Compound & Symmetry & Case & Method & Remark & Result & expt. \\
\hline
TlPbPO4 & Pnma & - & DFT-HSE06 & - & calculated E$_g$ 4.62 eV & - \\
Rb4PtBi2 & Immm & - & r2SCAN+rVV10 & - & D$_{calc}$ 4.91 g cm⁻³; E$_{coh}$ per atom 2.34 eV/atom & - \\
InLi$_3$O$_3$ & R-3 & H$_{i}$ & the study of a defect in HSE06 (on r2SCAN's structures) & - & donor level below the CBM (HSE06) 0.09 eV; HSE06 defect acceptor level above the VBM 4.68 eV; deepest defect transition level measured from the nearer of the VBM and CBM (HSE06) 0.09 eV & - \\
zinc-doped Ge–10% Si alloy grown at 425 °C with a dopant concentration of 10^15.2 cm⁻³ & - & - & VASP (PBEsol) & - & log10 of the hole concentration in cm⁻³ 18.86; acceptor ionization energy 0.0263 eV & - \\
HfO2: monoclinic HfO2 with 2 O added, in charge state −2, structure 66d3e3 & - & - & our DFT code (PBEsol) & - & energy referenced to the starting point -0.16 eV & - \\
Na4MgGe2Se6 & C2 & - & DFT-HSE06 & - & calculated minimum vertical gap between the valence and conduction bands 3.16 eV & band gap 2.53 eV \\
Sr3Be4N4Te & P4/nbm & - & DD-r2SCANH with spin-orbit coupling & - & lowest direct band-to-band transition energy minus band gap in DD-r2SCANH 0.07 eV & - \\
Pb5Cr2V2O16 & C2 & no spin & r2SCAN+rVV10 & - & calculated minimum vertical gap between the valence and conduction bands 2.47 eV & - \\
double perovskite MoZnBa$_2$O$_6$ & - & - & DFT-HSE06 & - & calculated E$_g$ 3.62 eV & - \\
SiO$_2$ & C2/m & - & DFT-HSE06 & - & calculated minimum vertical gap between the valence and conduction bands 7.23 eV & SiO2 (P42/mnm): optical gap 8.75 eV (single crystal, 290 K, optical absorption threshold) \\
Zn$_3$Te$_2$Se & P3m1 & - & DFT-HSE06 & - & calculated minimum vertical gap between the valence and conduction bands 1.61 eV & - \\
Heusler PbPd$_2$Yb & - & - & DFT (LDA) & - & D$_{calc}$ 13.24 g cm⁻³; DOS(E$_F$) 1.15 per eV per atom & - \\
Ag$_2$Ba & Imma & - & DFT-PBEsol & - & formation energy -0.25 eV/atom & - \\
spinel Al$_2$ZnSe$_4$ & - & atoms: as cut & G₀W₀@r2SCAN & - & quasi-particle gap from single-shot GW 3.04 eV & Al2ZnSe4 (I-4): band gap 3.52 eV (13 K, optical energy gap) \\
anti-litharge CuI & - & (001) slab & r2SCAN+D4 & - & ionization potential (IP) 4.84 eV & CuI (F-43m): ionisation energy 5.2 eV \\
SnNiY & Pnma & - & DFT-r2SCAN & - & D$_{calc}$ 7.28 g cm⁻³; signed distance to the hull of all other phases (positive above) -41 meV/atom; E$_{coh}$ per atom 4.72 eV/atom; DOS(E$_F$) 0.52 per eV per atom & - \\
PdBa & Cmcm & - & DFT-PBE & - & D$_{calc}$ 6.49 g cm⁻³; signed distance to the hull of all other phases (positive above) 6 meV/atom; E$_{coh}$ per atom 3.36 eV/atom; DOS(E$_F$) 0.17 per eV per atom & - \\
TiSrO$_3$ & R-3c & - & DFT-r2SCAN & - & formation energy -3.45 eV/atom & TiSrO3 (Pm-3m): formation enthalpy -1680.7 kJ/mol (298 K) \\
LuMgHfN3 & Imm2 & - & DFT-r2SCAN & - & bulk modulus B$_0$ 193 GPa & - \\
Rb26Si6O25 & P-1 & - & DFT-r2SCAN & - & formation energy -2.07 eV/atom & - \\
B2 ZnZr & - & (100) slab & RPBE & - & energy of chlorine adsorption with the revised Perdew–Burke–Ernzerhof (RPBE) functional -2.75 eV; E$_{ads}$ of OH (RPBE) -2.17 eV; RPBE ΔΔE_ads (Cl − OH) -0.58 eV & - \\
AlGaMgTe$_4$ & I-4 & - & r2SCAN+rVV10 & - & formation energy -0.61 eV/atom & - \\
Mg3ZnO4 & P4/mmm & - & DFT-r2SCAN & - & magnetization M 0.00 μB/atom & - \\
hole polaron in corundum Ga$_2$O$_3$ strained by +1.3% and +1.3% & - & - & HSE with exact exchange tuned to Koopmans' condition for each design & - & polaron stabilization energy 0.741 eV; activation barrier for site-to-site hopping 0.108 eV; optical trap energy 2.36 eV; residual energy after hole removal 0.000 eV & - \\
rock-salt LaN & Fm-3m & (100) slab & r2SCAN+rVV10 & - & ionization potential (IP) 3.02 eV & - \\
tetragonal Nb$_2$Bi$_2$PbO$_9$ & - & (001) slab & r2SCAN+rVV10 & - & semi-local DFT electron affinity (EA) 3.36 eV; semi-local DFT ionization potential (IP) 5.01 eV & - \\
Y2Rh3Ge & R-3m & - & DFT-r2SCAN & - & volume 17.7 Å3/atom & - \\
OsLaSi & P4/nmm & - & DFT-r2SCAN & - & D$_{calc}$ 9.11 g cm⁻³; signed distance to the hull of all other phases (positive above) -46 meV/atom; E$_{coh}$ per atom 6.25 eV/atom; DOS(E$_F$) 0.72 per eV per atom & - \\
tellurium–gallium complex in a silicon layer of thickness 4 µm and dopant density 6×10¹⁴ cm⁻³ & - & - & VASP (PBE, full mesh) & - & first defect level above the valence band maximum 0.878 eV; conduction band edge minus last level energy 0.276 eV; log₁₀ of the dark current density J$_{dark}$ -20.1 A/cm² & - \\
MoBiTlO$_6$ & Fmm2 & - & r2SCAN+U & - & D$_{calc}$ 7.53 g cm⁻³ & - \\
Th2FeNiI & P-6m2 & - & DFT-r2SCAN & the magnetic order is undecided & highest magnetic moment on any atom 2.33 μB; saturation magnetization 0.15 T; magnitude of the spin polarization at the Fermi level 35 %; ferromagnetic stabilization energy relative to the lowest competing magnetic order 1 meV per magnetic atom & - \\
DyPdAuSi2 & I-4m2 & - & DFT-r2SCAN & - & volume 17.5 Å3/atom & - \\